We ran DFT-PBEsol on NaKMnF4 [I4mm, tetragonal] and found that its atomic volume is 15.5 A^3/atom.
When GeBi2In2S7 [P-3m1, trigonal] is calculated with rev-vdW-DF2, the atomic volume is 23.6 A^3/atom.
We ran SevenNet-l3i5 (machine-learned potential) on GeSn4S2Te3 [I4mm] (at 1 GPa) and found that its atomic volume is 28.4 A^3/atom.
When ordered Ta0.5Nb0.5N [P-6m2, hexagonal] (+1.2% uniaxial deformation along [1-100]) is calculated with MACE-MPA-0 (machine-learned potential), the atomic volume is 11.0 A^3/atom.
We ran MACE-MPA-0 (machine-learned potential) on CaC2-type yttrium dicarbide ((100) plane strained biaxially by +1%) and found that its atomic volume is 14.2 A^3/atom. In experiments on unstrained YC2 (I4/mmm), the volume is 13.95 Å³/atom (diffraction).
When TlGeN2 [P63/mmc, hexagonal] is calculated with PET-MAD-S 1.6 (machine-learned potential), the atomic volume is 16.2 A^3/atom.
We ran DFT-PBEsol on TiRu [P4/nmm, tetragonal] and found that its atomic volume is 14.5 A^3/atom. In experiments on TiRu (Pm-3m), the volume is 14.42 Å³/atom (diffraction).
When PtNi3Si4 [Pm, monoclinic] is calculated with PET-OMat-S (machine-learned potential), the atomic volume is 13.0 A^3/atom.
When TaVO5 [Pm] is calculated with vdW-DF-C09, the atomic volume is 12.1 A^3/atom. As measured, TaVO5 (Pnma) has a volume of 16.19 Å³/atom (diffraction).
When altaite (lead telluride) is calculated with RPBE, the atomic volume is 36.7 A^3/atom. In the lab, PbTe (Fm-3m) shows a volume of 33.60 Å³/atom (diffraction).
When ordered HgS0.5Te0.5 [R3m, rhombohedral] (-0.75% uniaxial deformation along [11-20]) is calculated with SevenNet-0 (machine-learned potential), the atomic volume is 31.9 A^3/atom.
When TiSiC2 [P3m1, trigonal] is calculated with DFT (r2SCAN), the atomic volume is 11.7 A^3/atom.
When Mn3Co3Ga2N2 [Pmmm, orthorhombic] is calculated with DFT-PBEsol, the atomic volume is 10.1 A^3/atom.
We ran DFT-PBE on ordered NbAs0.5P0.5 [Imm2, orthorhombic] and found that its atomic volume is 17.0 A^3/atom.
We ran DFT-PBEsol on ZrNbNi2 [Pm, monoclinic] (-2.4% uniaxial deformation along [010]) and found that its atomic volume is 15.1 A^3/atom.
We ran MEAM (force field) on MnCo3 [Pm-3m] and found that its atomic volume is 11.2 A^3/atom.
We ran DFT-PBEsol on Mg2Pd3O8 [P63mc, hexagonal] and found that its atomic volume is 11.0 A^3/atom.
We ran DFT-PBE on YPb3 [Pm-3m] and found that its atomic volume is 29.7 A^3/atom. Measurements on it find a volume of 27.89 Å³/atom (diffraction).
We ran SevenNet-0 (machine-learned potential) on BaHgPb [C2/m, monoclinic] ((001) plane strained biaxially by +4.5%) and found that its atomic volume is 36.6 A^3/atom.
When IrCo3Si4 [R3, rhombohedral] ((0001) plane strained biaxially by -3%) is calculated with MACE-MPA-0 (machine-learned potential), the atomic volume is 11.1 A^3/atom.
When WC-type vanadium nitride is calculated with GFN1-xTB (tight binding), the atomic volume is 7.8 A^3/atom. Measurements on VN (Fm-3m) find a volume of 8.79 Å³/atom (diffraction).
When CsCl-type cobalt aluminide (+3% uniaxial deformation along [111]) is calculated with DFT-PBE, the atomic volume is 11.9 A^3/atom.
When In2Ga2AsSb3 [Imm2, orthorhombic] (at a pressure of 0.5 GPa) is calculated with DFT (r2SCAN), the atomic volume is 26.4 A^3/atom.
We ran PET-MAD-S 1.6+D3(BJ) (machine-learned potential) on β-Cu2HgI4 [I-42m] (-1.2% uniaxial strain along [110]) and found that its atomic volume is 31.8 A^3/atom. Measurements on unstrained Cu2HgI4 (I-42m) find a volume of 32.45 Å³/atom (diffraction).